TlCl (space group Pm-3m) was studied in r2SCAN+rVV10, where its density equals 7.29 g/cm³ and its cohesive energy equals 3.05 eV/atom. Experiment gives TlCl (Pm-3m) a density of 7004 kg/m³ (303 K) and a cohesive energy of 2.6 eV per atom.
MoNi3 (space group Pmmn) was studied in PBE, where its net magnetic moment equals 0.00 μB per atom.
Ni3 Pd2 Si3 Sr1 (space group Cmcm, no. 63) (without spin polarization) was studied in r2SCAN, where its volume equals 15.2 Å³ per atom.
Within r2SCAN+rVV10, Bi1 Cl1 O2 Sr1 (space group P4/mmm, no. 123) is found to have a density of 6.18 g/cm³ and a cohesive energy of 4.50 eV/atom.
Within r2SCAN, Gd1 Ge1 Sc1 (space group I4/mmm, no. 139) is found to have a largest atomic moment of 7.32 μB, a magnetisation of 1.33 T, a size of the spin polarisation at Fermi level of 62 % and a lead of parallel spins over the best other order of 59 meV per magnetic atom. In the lab, it shows a net moment of 2.37 μB/atom (from the magnetisation at 70 kOe).
Ba1 H4 O4 Pd1 (space group I4cm, no. 108) was studied in r2SCAN+rVV10, where its net magnetic moment equals 0.00 μB per atom.
Within r2SCAN, Ca3 Eu1 H2 N2 (space group Pm, no. 6) is found to have a density of 3.84 g/cm³, an energy above competing phases of 11 meV/atom and a cohesive energy of 3.77 eV/atom.
Within r2SCAN+rVV10, Ba2 Br1 In1 S3 (space group Amm2, no. 38) is found to have a volume of 30.6 Å³ per atom.
Within r2SCAN, Al3 Au2 Mg3 Pt1 (space group P-62m, no. 189) is found to have a shear modulus of 15 GPa and a Young's modulus of 42 GPa.
monoclinic As2Se3 (space group P21/c, no. 14) was studied in r2SCAN+D4, where its net magnetic moment equals 0.00 μB per atom.
Within HSE06+D3, Bi1 S3 Y1 (space group Pnma, no. 62) is found to have a volume of 22.0 Å³ per atom.
Within r2SCAN, Al3 Eu2 Lu4 Zn3 (space group I4/mmm, no. 139) is found to have a net magnetic moment of 0.00 μB per atom.
Within PBE+U, Cr1 Li1 O2 (space group Fd-3m, no. 227) is found to have a formation energy of -2.37 eV per atom.
B2 Rh2 Y1 (space group Fddd, no. 70) was studied in r2SCAN, where its density equals 7.37 g/cm³, its energy above competing phases equals 15 meV/atom, its cohesive energy equals 6.24 eV/atom and its states at Fermi level equals 0.39 per eV per atom.
K1 S2 V1 (space group R-3m, no. 166) was studied in HSE06, where its calculated least direct gap equals 2.31 eV.
Br6 Cs2 Th1 (space group P-3m1, no. 164) was studied in r2SCAN+rVV10, where its net magnetic moment equals 0.00 μB per atom.